We ran MACE-MPA-0 (machine-learned potential) on the chromium telluride Cr2Te3 in R-3 and found that its lowest optical phonon at the zone centre (negative if imaginary) is 77.22 cm⁻¹.

When the potassium lanthanum titanium oxide KLaTi2O6 in P4/mmm ((001)-plane biaxial strain: +1%) is calculated with PET-OMAD-S (machine-learned potential), the volume is 12.2 Å³/atom.

In the lab, unstrained SnO2 (rutile, P42/mnm) shows a band gap of 3.7 eV (0 K). When rutile SnO2 in P4_2/mnm (+3.6% shear deformation between [001] and [100]) is calculated with HSE06@PBE, the calculated smallest direct gap is 2.712 eV.

We ran PBE on NaLiO8Cl2 in Amm2 ((100)-plane biaxial strain: +2.4%) and found that its lattice constant b is 6.973 Å, its density is 2.227 g/cm³, its mean distance to the nearest neighbour is 1.594 Å, its shortest distance from Li to its first shell of neighbours is 2.225 Å and its strain normal to the (100) plane is -1.127 %.

Experimentally, BaCd2As2 (P-3m1) has a band gap of 0.73 eV (powder, photoluminescence). When CaAl2Si2-type BaCd2As2 is calculated with WC, the calculated band gap is 0.25 eV.

When the indium gallium phosphide In2GaP3 in P3m1 (+1.5% strain applied along the [0001] axis) is calculated with LDA, the hole mass (harmonic mean over directions) is 0.127 m_e.

When CoSi2 (Fm-3m) is measured, the volume is 12.87 Å³/atom (diffraction). When fluorite-type CoSi2 is calculated with PET-MAD-S 1.6 (machine-learned potential), the volume is 12.5 Å³/atom.

When VHfTaC3 in P-3m1 (P-3m1 order with 0% unlike pairs) is calculated with PBE, the volume is 11.0 Å³/atom.

When FeVN2Br2 in P-6m2 is calculated with PBE+D2, the density of states within about 0.2 eV of the Fermi level is 0.379 states/eV per atom, the spin polarisation near the Fermi level is 55.99 % and the largest spin moment on one atom is 3.353 μB.

We ran PBE on Ir3CoAl6 intermetallic in P3m1 (remark: doubtful: it includes the strain energy of another functional's geometry) and found that its formation energy is -0.66 eV/atom.

When the barium calcium hafnium oxide BaCaHf2O6 in P4/mmm (lattice parameters set to BaSrHf2O6 values) is calculated with PBE0, the calculated smallest direct gap is 6.289 eV.

When a freestanding sheet of GeSe (isotropic in-plane strain of -1.5%) is calculated with PBEsol+SOC, the calculated smallest direct gap is 0.714 eV.

When Ca2SSe in R-3m is calculated with PBEsol, the volume is 23.8 Å³/atom.

We ran PBEsol on tetragonal Ruddlesden–Popper La4Ni3O10 (+1.5% strain applied along the [001] axis) and found that its density of states within about 0.4 eV of the Fermi level is 0.236 states/eV per atom, its energy relative to the unstrained cell is 1.606 meV/atom and its uniaxial stress, positive in tension is 2.895 GPa.

When ZrMnSn intermetallic in P-62m is calculated with PBE, the net magnetic moment is 0.92 μB/atom.

We ran LDA on TiTaCSi in R3m (6 GPa) and found that its calculated band gap is 0.00 eV.

When the aluminum indium phosphide Al3InP4 in Amm2 (Imm2 atomic arrangement) is calculated with PBE, the volume is 22.1 Å³/atom.

We ran PBEsol on Sn5Ge5Si6 in Cm ((001)-plane biaxial strain: +2.25%) and found that its energy relative to the unstrained cell is 8.395 meV/atom and its mean in-plane stress, positive in tension is 2.356 GPa.

When CoCu2 in P-3m1 is calculated with PET-OMat-S (machine-learned potential) (remark: without LO-TO splitting), the highest zone-center phonon frequency is 243 cm-1.

We ran r2SCAN on SiC in P3m1 (remark: doubtful: it includes the strain energy of another functional's geometry) and found that its energy relative to the P63mc structure is 0.98 meV/atom.

When the zirconium titanium silicide ZrTiSi2 in P2_1/m ((100)-plane biaxial strain: -1.5%) is calculated with PET-OMat-S (machine-learned potential), the energy relative to the unstrained cell is 7.155 meV/atom and the mean in-plane stress, positive in tension is -4.747 GPa.

When unstrained CuTlSe2 (I-42d) is measured, the volume is 24.81 Å³/atom (diffraction). When chalcopyrite CuTlSe2 ((110)-plane biaxial strain: -1.5%) is calculated with PET-OMAD-S (machine-learned potential), the volume is 24.7 Å³/atom.

Measurements on unstrained ZrTiSe4 (P2/m) find a volume of 23.13 Å³/atom (diffraction). We ran r²SCAN+D3(BJ) on the zirconium titanium selenide ZrTiSe4 in P2/m ((100)-plane biaxial strain: +2.4%) and found that its volume is 24.5 Å³/atom.

When PtCu3 intermetallic in Pm-3m is calculated with PET-OMat-S (machine-learned potential), the volume is 12.8 Å³/atom.